Calculated properties

| Formula | Symmetry | Case | Theory | Remark | Result | experimental value |
|---|---|---|---|---|---|---|
| ferroelectric orthorhombic HfO2(010) surface | - | 5.0 Å film | DFT (LDA) | - | VBM depth below vacuum 7.6 eV | - |
| Ti2N2O | No. 36 | - | MACE-MPA-0+D3(BJ) (machine-learned potential) | - | B_0 30 GPa | - |
| PbSn3O4 | Pmm2 | sheet, 2 layers | r2SCAN+rVV10 | - | theoretical energy gap 1.3 eV | - |
| tetragonal ZrO2(100) surface | - | 16.3 Å film | revTPSS | - | theoretical minimum vertical band gap 3.567 eV | ZrO2 (tetragonal, P42/nmc): smallest direct gap = 5.87 eV (film, nanostructure, 5 nm layers in Al2O3 nanolaminate, Al2O3 absorption subtracted, optical transmission and reflection) |
| SnGeS2 | - | Al substituting for Sn in a sheet, 12.5% Al | DFT (LDA) | doubtful | total spin magnetic moment of the cell 0.000 Bohr magnetons; maximum atom-resolved spin moment 0.000 Bohr magnetons | - |
| 3R-WS2 | - | two-dimensional crystal, 4 layers | PBEsol+D3(BJ)-ATM+SOC | doubtful | electron affinity (EA) 4.1 eV | - |
| Mo2NbTi | No. 44 | - | MACE-MPA-0 (machine-learned potential) | - | average volume per atom 16 Å³ per atom | - |
| Sc4IrCuAl2 | R-3m | neutral Al vacancy, under +0.5% of biaxial strain in the (0001) plane ({111} on the underlying cubic axes), 32-atom cell | DFT-PBE | - | average outward displacement of the defect's nearest neighbors -0.110 Å; largest atomic shift in the host crystal 0.244 Å | - |
| GeIn2Te4 | R-3m | sheet, 2 layers | r2SCAN+rVV10 | - | mean density of states in a window of roughly ±0.2 eV centred on E_F 0.188 states/eV per atom | - |
| B2NP | No. 160 | V_{B}^× (next to 3 N and 1 P), 28-atom cell | DFT-PBE | - | average outward displacement of the defect's nearest neighbors 0.237 Å; largest atomic shift in the host crystal 0.400 Å | - |
| AlGa5Se3S3 | - | neutral Se-on-Ga antisite (next to 1 Al, 2 S and 1 Se) in a sheet, 36-atom cell | DFT (LDA) | - | total spin magnetic moment of the cell 0.960 Bohr magnetons; maximum atom-resolved spin moment 0.207 Bohr magnetons | - |
| TaMoTe3Se | - | sheet | PET-OMAD-S (machine-learned potential) | - | formation energy -0.4 eV atom⁻¹ | - |
| BiInAsSb | R3m | (11-20) surface, 6.2 Å film | DFT (LDA) | doubtful: it includes the strain energy of another functional's geometry | specific surface energy 0.5 J/m² | - |
| Zn5SSe4 | R3m | (11-20) surface, 8.0 Å film | DFT-PBE | - | theoretical energy gap 1.9 eV | ZnS0.2Se0.8 (P63mc): band gap = 2.84 eV (nanostructure, UV-vis absorption edge) |
| FeMo2 | - | thin (001)-oriented layer, about 13 Å thick ({110} on the underlying cubic axes) | DFT-PBE | - | cell length a 3.147 Å; cell parameter along the b axis 4.274 Å; mean nearest-neighbor separation 2.585 Å; thickness d from the bottommost to the topmost atom 10.53 Å | - |
| rhombohedral FeBiO3 | No. 161 | Co_{Fe}, 1 in 6 | DFT-PBEsol | - | ΔE_sub 1.2 eV | - |
| orthorhombic PdGe(010) surface | - | 5.3 Å film | optB86b-vdW | - | mean density of states in a window of roughly ±0.4 eV centred on E_F 0.434 states/eV per atom | - |
| Mn2Al5 | P4/mbm | (100) surface, 13.2 Å film | DFT-PBE | - | mean density of states in a window of roughly ±0.2 eV centred on E_F 0.567 states/eV per atom; spin polarization P close to the Fermi level -27.18 %; maximum atom-resolved spin moment 2.757 Bohr magnetons | - |
| Al3CuPt(11-20) surface | No. 156 | 4.2 Å film | DFT-PBE | - | work function φ 4.6 eV | - |
| W3TaSe8 | No. 187 | - | PBE+D3(BJ) | - | mean density of states in a window of roughly ±0.4 eV centred on E_F 0.204 states/eV per atom | - |
| B2 NiMn | Pm-3m | - | vdW-DF-cx | - | net magnetic moment μ 2.2 μB/atom | - |
| NiCoWMn | No. 69 | - | DFT (LDA) | - | ρ 13.14 g/cm³; mean nearest-neighbor separation 2.415 Å; cell length a 4.948 Å; cell parameter along the b axis 7.345 Å; lattice constant c 9.914 Å; mean nearest-neighbour (NN) distance of manganese for a coordination number of 12 2.500 Å | - |
| AuAg3Mg4 | No. 229 | - | PET-MAD-S 1.6 (machine-learned potential) | - | B_0 73 GPa | - |
| Pt2PdLi2SN8 | No. 12 | - | DFT-PBE | - | formation energy 0.7 eV atom⁻¹ | - |
| Hg2SeTe | R3m | Ag substituting for Hg (next to 3 Se and 1 Te), 1 in 14 | DFT (r2SCAN) | - | cell length a 4.488 Å; lattice constant c 22.14 Å; average of the 4 shortest interatomic distances from the doping site 2.691 Å; change in cell volume per atom -1.244 % | - |
| cubic GaAs(110) surface | - | 8.2 Å film | WC | doubtful: it includes the strain energy of another functional's geometry | specific surface energy 0.7 J/m² | surface energy = 0.76 J/m² ((110) face, fracture surface energy) |
| Al4GaInN6 | No. 8 | - | DFT-PBE | - | effective mass of electrons 0.27 mₑ | - |
| Al10As2Sb5P3 | Pm | - | DFT-PBEsol | - | hole conductivity effective mass (directional harmonic mean) 0.264 mₑ; energy of mixing ΔE_mix (reference states: Al5AsSb4 and Al5AsP4, both in space group R3m) 28.57 meV atom⁻¹ | - |
| Ag8S3O | No. 216 | - | r2SCAN+D3(BJ)-ATM | - | formation energy -0.1 eV atom⁻¹ | - |
| beta-FeB | Pnma | (010) surface, 4.4 Å film | DFT (r2SCAN) | doubtful | work function φ 4.8 eV | FeB (Pnma): work function = 3.6 eV |
| Fe2Si | No. 139 | - | DFT-PBEsol | - | cell length a 2.666 Å; lattice constant c 8.777 Å; ρ 7.439 g/cm³; mean nearest-neighbor separation 2.359 Å; minimum interatomic distance 2.359 Å | Fe2Si (phase not stated): density = 7 g/cm³ |
| TiS2 | No. 164 | two-dimensional crystal, 2 layers | optB88-vdW | - | cleavage energy 0.5 J/m² | - |